Simulation summary

At the HSE06+D3 level, ZnIn₂Se₄ (P6₃mc) shows an average volume per atom of 25.3 Å3/atom. When ZnIn2Se4 (I-4) is measured, the volume is 26.60 Å³/atom (diffraction).

According to r2SCAN+rVV10, CdIBr (P6₃mc) has a total magnetic moment per atom of 0.00 Bohr magnetons per atom.

At the r2SCAN+rVV10 level, Mg3SnI6Cl2 (P-3m1) shows a theoretical density of 4.23 g cm⁻³, an energy relative to the most stable decomposition products of 71 meV per atom and a cohesive energy Ec of 2.92 eV atom⁻¹.

At the r2SCAN+D4 level, lautite (CuAsS) (Pnma) shows an average volume per atom of 19.0 Å3/atom. In the lab, it shows a volume of 19.35 Å³/atom (298 K, diffraction).

At the r2SCAN+rVV10 level, BaHgO₂ (R-3m) shows an E_f of -1.79 eV atom⁻¹.

According to DFT (r2SCAN), Ba₃W₂O₉ (R-3c) has a theoretical density of 7.36 g cm⁻³, an energy relative to the most stable decomposition products of 0 meV per atom and a cohesive energy Ec of 6.32 eV atom⁻¹.

According to DFT (r2SCAN), CsBiSe₂ (R-3m) has an ε_elec from r2SCAN of 8.12.

At the r2SCAN, of the electrons alone, at long wavelengths level, AgBiS₂ (C2/c) shows a refractive index n of 3.418 and a Δn of 0.406.

At the DFT (r2SCAN) level, Zr₂SnH₄ (I4/mcm) shows an average volume per atom of 11.0 Å3/atom.

At the hybrid DFT (HSE06) level, CdHTeF (P6cc) shows a calculated minimum direct band gap of 1.64 eV and a calculated Eg^SOC of 1.38 eV.

According to r2SCAN+rVV10, ZnWN₂ (R3m) has an average volume per atom of 10.4 Å3/atom.

At the a calculation of effective masses (r2SCAN on HSE06's structure, without spin-orbit coupling) level, Cs₂MgSnH₆ (Fm-3m) shows a ⟨mh*⟩ of 0.46 m_0, a conduction-band density of states effective mass of 0.88 m_0, a m*e along the lightest axis of 0.35 m_0, a heaviest principal electron mass of 0.35 m_0, an interband spacing to the next-higher band at the electron band edge of 2.94 eV and a density of states effective mass of holes mdh of 2.73 m_0.